First-principles data

Compound	Space group	Functional	Remark	Volume [A^3/atom]	lab value
hexagonal GaBNP	P-6m2	DFT-LDA	-	14	-
CsCl-type MnPd	-	DFT (PBE)	not the ground state	15	volume = 15.63 Å³/atom (diffraction)
BaSrTi2O6	P4/mmm	MACE-MPA-0 (machine-learned potential)	-	13	-
trigonal Ga8N5P3	P3m1	PET-OMat-S (machine-learned potential)	-	15	-